DFT results

compound & space group & method & mean atomic volume [Å3/atom] & expt. \\
\hline
tetragonal copper zinc germanium selenide & I-4, no. 82 & optB88-vdW & 22.6 & Cu2ZnGeSe4 (I-42m): volume = 21.73 Å³/atom (diffraction) \\
β-sodium disulfide & - & LAK & 21.6 & Na2S2 (R-3m): volume = 26.23 Å³/atom (diffraction) \\
α-Li2IrO3 & C2/m & hybrid DFT (HSE06) & 9.1 & - \\
Ag3VO4 & C2/c & vdW-DF-cx & 14.1 & volume = 14.58 Å³/atom (100 K, diffraction) \\
Bi4Ge3O12 & I-43d & DFT (LDA) & 14.6 & volume = 15.34 Å³/atom (diffraction) \\
cubic zirconium dodecaboride & Fm-3m, no. 225 & revTPSS & 7.7 & volume = 7.82 Å³/atom (293 K, diffraction) \\
orthorhombic Ba3ThSe7 & Imm2, no. 44 & DFT (PBE) & 32.3 & - \\
cubic GdRh2 & Fd-3m, no. 227 & PBE0 & 17.6 & - \\